DFT results

We ran PBEsol on a 2D form of CdF2 and found that its electron affinity is 4.94 eV.
When orthorhombic HfSc2GeO7 (space group Cmc21, #36) is calculated with PBE (remark: doubtful), the hole effective mass m_h* harmonically averaged over directions is 2.084 m_e.
We ran PBEsol on rutile TiO2 (under biaxial strain of +3% in the (110) plane) and found that its calculated band-gap energy is 1.75 eV. When unstrained TiO2 (rutile, P42/mnm) is measured, the band gap is 3.0 eV (direct).
When rhombohedral AlBiAsSb (space group R3m, #160) is calculated with MACE-MPA-0 (machine-learned potential), the elastic modulus C11 is 25.96 GPa, the elastic modulus C12 is 42.47 GPa, the elastic modulus C13 is 20.60 GPa, the elastic modulus C33 is 34.41 GPa and the elastic modulus C44 is -30.68 GPa.
We ran PBE on monoclinic PbGe5 (space group C2/m, #12) and found that its average volume per atom is 26.7 Å³/atom.
When trigonal VAlC2 (space group P3m1, #156) (+1% axial strain in the [0001] direction) is calculated with PBEsol, the largest local spin magnetic moment μ_spin is 0.206 Bohr magnetons, the strain energy is 0.765 meV per atom and the tension-positive uniaxial stress is 2.404 GPa.
When Se (space group C2/m) (at 4.5 GPa) is calculated with PET-OMat-S (machine-learned potential) (remark: doubtful: it relaxed to a cell whose proportions differ from the given one's by over 8%), the average volume per atom is 21.8 Å³/atom. Measurements on Se (P21/c) at ambient pressure find a volume of 28.47 Å³/atom (173 K, diffraction).
We ran PBEsol+D3 on tetragonal Cu2NF (space group P-4m2, #115) and found that its near-Fermi-level density of states (DOS, window half-width ≈ 0.2 eV) is 0.334 states/eV per atom and its ⟨v_F⟩ is 3.463 10⁵ m/s.
When monoclinic Ni2PtIrSi4 (space group Pm, #6) (under biaxial strain of +2.4% in the (100) plane) is calculated with PBEsol, the near-Fermi-level density of states (DOS, window half-width ≈ 0.2 eV) is 0.339 states/eV per atom, the strain energy is 15.68 meV per atom and the mean in-plane stress σ_∥ (positive = tensile) is 7.189 GPa.
When orthorhombic AgAuNi2 (space group Pmm2, #25) (-2% axial strain in the [100] direction) is calculated with PBEsol, the magnetic moment per atom is 0.15 μB/atom.
We ran SevenNet-0 (machine-learned potential) on L12 MnNi3 and found that its Voigt–Reuss–Hill shear modulus is 59.24 GPa, its Young's modulus E in the Hill approximation is 160.2 GPa, its elastic modulus C11 is 240.2 GPa, its elastic modulus C12 is 151.3 GPa, its elastic modulus C44 is 71.80 GPa and its VRH Poisson's ratio is 0.352.
We ran PBE on rhombohedral ScBN2 (space group R3m, #160) (remark: without LO-TO splitting) and found that its maximum zone-center phonon frequency (no LO-TO splitting) is 976 cm-1.
We ran MACE-MPA-0 (machine-learned potential) on rhombohedral V3Hf2N5 (space group R-3m, #166) and found that its incompressibility is 253 GPa.
When B32 AlLi is calculated with PBEsol+SOC, the near-Fermi-level density of states (DOS, window half-width ≈ 0.2 eV) is 0.185 states/eV per atom and the ⟨v_F⟩ is 5.386 10⁵ m/s.
We ran rSCAN on trigonal Cu2SbBr (space group P3m1, #156) and found that its near-Fermi-level density of states (DOS, window half-width ≈ 0.4 eV) is 0.397 states/eV per atom.
When orthorhombic BiMg2Sb3O12 (space group Cmm2, #35) is calculated with PBEsol, the average volume per atom is 11.7 Å³/atom.
When tetragonal Zn2NF (space group P-4m2, #115) (at 5 gigapascals) is calculated with LDA, the average volume per atom is 12.7 Å³/atom.
When tetragonal MnCaF4 (space group I4/mcm, #140) is calculated with PBE+U, the lattice parameter along the a axis is 5.425 Å and the unit cell dimension c is 10.80 Å.
We ran PBEsol on tetragonal Hf2PbCaO6 (space group P4/mmm, #123) and found that its Voigt–Reuss–Hill shear modulus is 83.53 GPa, its Young's modulus E in the Hill approximation is 216.8 GPa, its elastic modulus C11 is 371.5 GPa, its elastic modulus C12 is 82.44 GPa and its elastic modulus C13 is 82.47 GPa.
When cubic WO3 (space group Pm-3m, #221) is calculated with LDA, the average volume per atom is 13.6 Å³/atom. In the lab, WO3 (P21/c) shows a volume of 13.24 Å³/atom (diffraction).
We ran PBE on rhombohedral Al2Mn2Ti3B3 (space group R-3m, #166) and found that its largest local spin magnetic moment μ_spin is 1.690 Bohr magnetons.
When Sn3N4 (space group I-43d) is calculated with LDA, the electron effective mass is 0.08 m_e.
When hexagonal KI (space group P63/mmc, #194) (at 2 gigapascals) is calculated with MACE-MPA-0 (machine-learned potential), the average volume per atom is 40.0 Å³/atom. As measured, KI (Fm-3m) at ambient pressure has a volume of 44.09 Å³/atom (diffraction).
We ran PBE on SnSiO4 (space group Cmmm) (on the lattice of GeSiO4) and found that its nearest-neighbor distance averaged over all atoms is 1.770 Å and its mean distance d_avg of the 6 nearest atoms from the Sn site is 1.968 Å.